First-principles data

Compound, Space group, System, Method, Remark, Result, experiment
CsNiCl3, P63/mmc, +1.2% uniaxial strain along [0001], PBEsol+U, -, largest on-site spin moment 1.701 Bohr magnetons; strain energy per atom 0.476 meV/atom; uniaxial stress σ (positive in tension) 0.660 GPa, "unstrained CsNiCl3 (P63/mmc): ordered moment = 1.04 μB (for Ni, neutron scattering)"
B4 MgO, -, "ε_[11-20] = +1.6%, uniaxial", rigid-ion Morse (force field), -, strain energy per atom 0.576 meV/atom; uniaxial stress σ (positive in tension) 0.871 GPa, -
hexagonal diamond Si, -, -, PBE, without LO-TO splitting, ω_max(Γ) 498 1/cm, "highest zone-centre phonon = 516 cm⁻¹ (4-layer polytype, powder, Raman at room temperature)"
PdZnP4, Pc, -, HSEsol, -, calculated bandgap energy 1.05 eV, -
Na3CoB3O7, P-1, -, r2SCAN, -, largest on-site spin moment 2.670 Bohr magnetons, -
Bi2Se2Te, -, "free-standing 2D crystal, in-plane εxx = εyy = -2%", LDA, -, ionisation energy 5.97 eV, -
fcc Cu, -, -, PBEsol, -, density of states N(E) averaged over approximately EF ± 0.2 eV 0.299 states/eV per atom; mean magnitude of the group velocity on the Fermi surface 10.86 10⁵ m/s; arithmetic mean of the Voigt and Reuss shear moduli 60.02 GPa; Hill-averaged Young's modulus 160.9 GPa; C11 208.9 GPa; C12 147.4 GPa, "shear modulus = 46 GPa (298 K, annealed), Young's modulus = 125 GPa (fcc), C11 = 168.4 GPa (fcc), C12 = 121.4 GPa (cubic, single crystal, 298 K)"
CrMnTe2, P4/mmm, -, LDA, -, calculated bandgap energy 0.00 eV, -
Mn3S4, Fd-3m, +1.2% (111) biaxial strain, MACE-MPA-0 (machine-learned potential), -, strain energy per atom 1.185 meV/atom; average in-plane stress (σxx + σyy)/2 (tensile > 0) 0.878 GPa, -
CdPtH6, R-3, at 3 GPa, LDA, -, cell volume per atom 8.0 Å3/atom, -
CoNiTe2, P-3m1, -, r2SCAN, -, calculated bandgap energy 0.00 eV, -
ZrSnSe4, -, "free-standing 2D crystal, uniaxial strain of +4.8% in the sheet plane, transverse to the shortest primitive vector", PBE, -, density of states N(E) averaged over approximately EF ± 0.2 eV 0.184 states/eV per atom, -